Computed values

r2SCAN shifted to the HSE06 gap+SOC run on Bi2PdBa4Sb2 (C2/m) finished: refractive index at long wavelengths = 3.70, electronic permittivity = 13.7, refractive index at 589 nm = 3.65, birefringence at long wavelengths = 0.582, birefringence at 589 nm = 0.836, onset of direct absorption at 1 per μm = 0.72 eV
r2SCAN meta-GGA run on GaY4N3 (P63/mmc) finished: formation energy = -1.58 eV per atom
r2SCAN meta-GGA run on Fe2GdBaO5 (Pmma), Gd-155 Moessbauer spectrometry finished: isomer shift against a source in SmPd3 (Gd) = 0.57 mm/s, quadrupole coupling (Gd) = 1.70 mm/s, field gradient Vzz (Gd) = 3.86 ×10²¹ V/m², field gradient's asymmetry (Gd) = 0.80
r2SCAN meta-GGA run on La2RaH8 (Immm) finished: electron mass (along a) = 0.80 m_e, electron mass (along c) = 1.5 m_e, electron mass (along b) = 1.9 m_e
r2SCAN+rVV10 run on TiKCsS3 (C2/c) finished: electron mass (along [10−1]) = 2.6 m_e, electron mass (at 4° from [101]) = 5.6 m_e
r2SCAN+rVV10 run on MnKSe2 (P-1) finished: magnetic moment = 0.00 μB per atom
r2SCAN meta-GGA run on Rb2CaP2O6 (R-3m) finished: mean Bader basin volume (Rb) = 24.0 Å³, mean Bader basin volume (Ca) = 11.9 Å³, mean Bader basin volume (P) = 5.3 Å³, mean Bader basin volume (O) = 16.8 Å³
r2SCAN meta-GGA run on Ir2CeB2 (Fddd) finished: electrons per atom (filled shells, Ce 5d) = 2.0, band centre from the Fermi level (filled shells, Ce 5d) = -3.33 eV, electrons per atom (filled shells, Ce 4f) = 1.2, band centre from the Fermi level (filled shells, Ce 4f) = -0.53 eV, electrons per atom (filled shells, Ir 5d) = 7.8, band centre from the Fermi level (filled shells, Ir 5d) = -4.12 eV
r2SCAN meta-GGA run on SnCu3Pd6 (P21/m) finished: resistivity times mean free path along worst axis = 17.0 ×10⁻¹⁶ Ω m²
HSE06 hybrid DFT run on ordered Cs0.5Rb1.5CdGe (Pm) finished: theoretical band gap = 0.56 eV
r2SCAN meta-GGA run on NaSc(CN2)2 (Pbcn) finished: mean Bader charge (Na) = 0.88 e, mean Bader charge (Sc) = 2.09 e, mean Bader charge (C) = 1.79 e, mean Bader charge (N) = -1.64 e
r2SCAN+rVV10 shifted to the HSE06 gap run on C8H7Br2NO (P21/c) finished: refractive index at long wavelengths = 1.88, electronic permittivity = 3.55, refractive index at 589 nm = 1.97, birefringence at long wavelengths = 0.475, birefringence at 589 nm = 0.537, Abbe number = 11
r2SCAN meta-GGA run on ScTl2CsF6 (P21/c) finished: nearest neighbours (Sc–F) = 2.02 Å, nearest neighbours (Tl–F) = 2.68 Å, nearest neighbours (Cs–F) = 2.90 Å
r2SCAN+U run on LaMn3Rh4O12 (Im-3) finished: distance to the next valence band of its spin = 0.00 eV
r2SCAN+rVV10 run on C15H14BrN3O2S (P-1) finished: theoretical least direct gap = 2.39 eV
r2SCAN shifted to the HSE06 gap run on trisilver arsenate (C2/c) finished: refractive index at long wavelengths = 2.15, electronic permittivity = 4.62, refractive index at 589 nm = 2.34, birefringence at long wavelengths = 0.058, birefringence at 589 nm = 0.118, onset of direct absorption at 1 per μm = 2.02 eV
r2SCAN meta-GGA run on SnLi2RbF8 (P-1) finished: energy above hull = 56 meV/atom, cohesive energy = 3.91 eV/atom, density = 3.51 g/cm³, formation energy with spin-orbit coupling = -2.721 eV/atom
r2SCAN meta-GGA run on Al2GaNi5 (I4/mmm) finished: resistivity times mean free path along worst axis = 11.7 ×10⁻¹⁶ Ω m²
r2SCAN meta-GGA run on Hf4AuIn (P4/mmm) finished: electrons per atom (filled shells, Hf 5d) = 3.0, band centre from the Fermi level (filled shells, Hf 5d) = -1.89 eV, electrons per atom (filled shells, Au 5d) = 9.5, band centre from the Fermi level (filled shells, Au 5d) = -5.49 eV, electrons per atom (filled shells, In 5s) = 1.1, band centre from the Fermi level (filled shells, In 5s) = -6.08 eV
r2SCAN+rVV10 run on C12H11ClN2O (P21) finished: electrons per atom (filled shells, N 2p) = 3.3, band centre from the valence band top (filled shells, N 2p) = -4.81 eV, electrons per atom (filled shells, Cl 3p) = 5.1, band centre from the valence band top (filled shells, Cl 3p) = -2.91 eV
r2SCAN+U+rVV10 run on MnNaRb2Br6 (Fm-3m) finished: unscreened plasma energy of free electrons = 0.84 eV, lowest plasmon = 1.26 eV, width of clear window above plasmon = 1.39 eV, sunlight absorbed by an opaque piece = 88 %, daylight through a 10 nm film = 98 %, mean interband ε2 from 800 to 2500 nm = 2.8
r2SCAN+rVV10 run on dicesium tin hexaiodide double perovskite finished: volume = 43.5 Å³ per atom; vs measured: volume 43.67 Å³/atom (293 K, diffraction)
r2SCAN meta-GGA run on AlCo6Hf5 (Immm) finished: nearest neighbours (Hf–Co) = 2.64 Å, nearest neighbours (Co–Al) = 2.71 Å
r2SCAN meta-GGA run on strontium monoaluminate (Ama2) finished: energy above hull = 15 meV/atom, cohesive energy = 6.21 eV/atom, density = 3.54 g/cm³